rutile HfO2 (P42/mnm); rSCAN; mean atomic volume 12.3 Å³ per atom [observed: HfO2 (P21/c): volume = 11.53 Å³/atom (diffraction)]
Ga2AlNAs2 (I-4m2); r²SCAN; mean atomic volume 18.4 Å³ per atom
Sn3Bi2 (Pn-3m), +4.5% axial strain in the [111] direction; GGA-PBE; mean atomic volume 39.2 Å³ per atom
SnC2O6 (C222); MACE-MPA-0 (machine-learned potential) (remark: doubtful: it relaxed to a cell whose proportions differ from the given one's by over 8%); mean atomic volume 12.2 Å³ per atom
Sc2AlN3 (C2/c), +1.5% biaxial strain in the (100) plane; GGA-PBEsol; mean atomic volume 10.5 Å³ per atom
D022 VAl3 (I4/mmm), +2.4% (001) biaxial strain; r²SCAN; mean atomic volume 15.0 Å³ per atom
A15 V3Si (Pm-3n); GGA-PBEsol; mean atomic volume 12.6 Å³ per atom [observed: volume = 13.30 Å³/atom (diffraction)]
NiO (P42/mmc), +2% uniaxial strain along [100]; rigid-ion Morse (force field); mean atomic volume 12.0 Å³ per atom [observed: unstrained NiO (Fm-3m): volume = 9.08 Å³/atom (diffraction)]
CdHg2SeTe2 (P3m1); GGA-PBE; mean atomic volume 34.5 Å³ per atom
V2MoO6 (P4_2/mnm); GGA-PBEsol; mean atomic volume 9.9 Å³ per atom
Mg3Ru2 (P4_132), -0.5% (001) biaxial strain; GGA-PBE; mean atomic volume 16.7 Å³ per atom [observed: unstrained Mg3Ru2 (P4132): volume = 16.63 Å³/atom (diffraction)]
SiO2 (Pna2_1), +1.2% axial strain in the [010] direction; non-SCC DFTB (tight binding); mean atomic volume 14.1 Å³ per atom [observed: unstrained SiO2 (P3221): volume = 12.55 Å³/atom (diffraction)]